AlCo$_{2}$Ta$_{2}$As (Ama2) by hybrid DFT (HSE06) => mean atomic volume 15 A^3/atom
AuRhCr (P4/nmm) by DFT (PBEsol) (remark: not the ground state; doubtful) => mean atomic volume 14 A^3/atom
stibnite (Sb$_{2}$S$_{3}$), under uniaxial strain of +1.5% in the [001] direction by PET-MAD-S 1.6+D3(BJ) (machine-learned potential) => mean atomic volume 25 A^3/atom [experiment: unstrained Sb2S3 (Pnma): volume 24.16 Å³/atom (diffraction)]
M-carbon (C) by GFN1-xTB (tight binding) => mean atomic volume 6 A^3/atom [experiment: C (Fd-3m): volume 5.67 Å³/atom (323 K, diffraction)]
In2Sc3GaN6 (Pm) by DFT (r2SCAN) => mean atomic volume 12 A^3/atom
SnSSe (Pbcm) by DFT (LDA) => mean atomic volume 29 A^3/atom
BiEu$_{2}$Sb$_{2}$ (Immm), under uniaxial strain of -1% in the [010] direction by PET-OMat-S (machine-learned potential) => mean atomic volume 32 A^3/atom
Hf2ZrWNi2Si6 (Cm) by SevenNet-0 (machine-learned potential) => mean atomic volume 16 A^3/atom
AuIrZr$_{2}$ (Pmc2$_{1}$) by DFT (PBEsol) => mean atomic volume 19 A^3/atom
CoPd$_{5}$Mn$_{2}$ (P3m1) by DFT (r2SCAN) => mean atomic volume 15 A^3/atom
NiW$_{2}$TiSi$_{4}$ (Pm), under uniaxial strain of -1.2% in the [010] direction by DFT (r2SCAN) => mean atomic volume 14 A^3/atom
Cr6N (P-31m) by MACE-MPA-0 (machine-learned potential) => mean atomic volume 11 A^3/atom
V2Ru4ZnSi (P4/nmm), +3% biaxial strain in the (100) plane by MACE-MPA-0 (machine-learned potential) => mean atomic volume 14 A^3/atom
Cd2SnGeP4 (P1) by SG4 => mean atomic volume 24 A^3/atom
ordered Cd$_{0.2}$Hg$_{0.4}$Zn$_{0.4}$Se (R3m) by DFT (PBEsol) => mean atomic volume 26 A^3/atom
CuCo2IO6 (R3) by DFT (PBEsol) => mean atomic volume 10 A^3/atom
Cu$_{4}$La$_{2}$GeSb$_{3}$ (P$\bar{4}$m2) by mBEEF => mean atomic volume 21 A^3/atom
InSrAs (P$\bar{6}$m2) by DFT (PBEsol) => mean atomic volume 28 A^3/atom
CrFCl$_{2}$ (Immm) by vdW-DF-C09 => mean atomic volume 18 A^3/atom
MgZnSSe (R3m) by DFT (r2SCAN) => mean atomic volume 23 A^3/atom
ZnLiNaS$_{2}$ (P3m1) by DFT (r2SCAN) => mean atomic volume 18 A^3/atom
cubic K2SnCl6 (Fm-3m) by LAK => mean atomic volume 27 A^3/atom [experiment: volume 27.45 Å³/atom (diffraction)]
V$_{3}$Te$_{4}$Se$_{2}$ (P3m1) by r2SCAN+D3(BJ) => mean atomic volume 25 A^3/atom
Y2GaAlN4 (C2/m) by hybrid DFT (HSE06) => mean atomic volume 12 A^3/atom